Calculated properties

Q: What does AM05 give for the WC-type NbN(11$\bar{2}$0) surface (8.8 Å slab)?
A: The work function is 4.0 eV.
Experimentally, NbN (phase not stated) has a work function of 3.92 eV.

Q: What does PBEsol give for the rocksalt TaC(001) surface (#225) (4.4 Å slab)?
A: The work function is 3.3 eV.
In experiments on it, the work function is 4.3 eV ((001) face, experiment quoted from Aizawa).

Task: estimate the PBE result for the CoB(001) surface (#62) (3.9 Å slab).
Answer: work function 5.2 eV

Q: What does r2SCAN give for the LaNiBN(100) surface (#129) (3.7 Å slab)?
A: The work function is 2.6 eV.

Task: estimate the PBE result for the Mn$_{3}$Sn(0001) surface (#194) (6.5 Å slab).
Answer: work function 4.4 eV

Task: estimate the PBEsol result for Sc$_{\mathrm{V}}$ in a sheet of V$_{2}$CO$_{2}$ (site fraction 1/8) (remark: doubtful).
Answer: work function 5.3 eV

Q: What does PBEsol give for the B1 CdSe(001) surface (14.2 Å slab)?
A: The work function is 5.0 eV.

Q: What does LDA give for the TiGeSi(010) surface (#15) (12.5 Å slab)?
A: The work function is 4.8 eV.

Task: estimate the vdW-DF-cx result for the NiO(001) surface (#225) (8.4 Å slab) (remark: not the ground state).
Answer: work function 4.5 eV
As measured, NiO (Fm-3m) has a work function of 6.3 eV (photoemission spectroscopy).

Q: What does PBEsol give for the HfZrC$_{2}$(11$\bar{2}$0) surface (#187) (5.0 Å slab)?
A: The work function is 3.6 eV.

Task: estimate the PBE result for the (110) surface of PtAl4 (I4/m) (13.1 Å film).
Answer: work function 4.4 eV

Q: What does PBEsol give for the W$_{2}$Mo(001) surface (#69) (20.2 Å slab)?
A: The work function is 4.9 eV.

Task: estimate the PBE result for the (110) surface of ScHfRu2 (P4/mmm) (9.1 Å film).
Answer: work function 4.2 eV

Q: What does PBE give for the Ag$_{2}$PdO$_{2}$(010) surface (#71) (9.1 Å slab)?
A: The work function is 5.1 eV.

Task: estimate the PBE result for the Ti$_{2}$CoAl$_{3}$(110) surface (#99) (8.2 Å slab).
Answer: work function 3.8 eV

Task: estimate the BLYP result for the PdSe(11$\bar{2}$0) surface (#194) (3.8 Å slab).
Answer: work function 4.4 eV

Q: What does rVV10 give for the InTe-II(001) surface (15.7 Å slab)?
A: The work function is 4.7 eV.

Task: estimate the PBE result for the WC-type TaN(11$\bar{2}$0) surface (8.9 Å slab).
Answer: work function 4.4 eV
Experiment gives TaN (phase not stated) a work function of 4.3 eV (film, approximate, gate metal).

Task: estimate the PBE result for the SrCaPt$_{2}$Cd(010) surface (#44) (8.8 Å slab).
Answer: work function 3.2 eV

Task: estimate the PBEsol result for the ZrCuSiAs(100) surface (#129) (5.5 Å slab).
Answer: work function 4.6 eV

Q: What does PBE give for the PdNiGe(001) surface (#129) (18.6 Å slab)?
A: The work function is 4.3 eV.

Q: What does PBE+D3(BJ) give for a 2D form of WMoS$_{2}$Te$_{2}$ (#8) (2-layer)?
A: The work function is 3.2 eV.

Task: estimate the r2SCAN result for the CuAl$_{4}$(001) surface (#12) (5.9 Å slab).
Answer: work function 4.4 eV

Q: What does PBEsol give for the Mo(001) surface (9.5 Å slab)?
A: The work function is 3.9 eV.
In the lab, it shows a work function of 4.53 eV (bcc, single crystal, (001) face).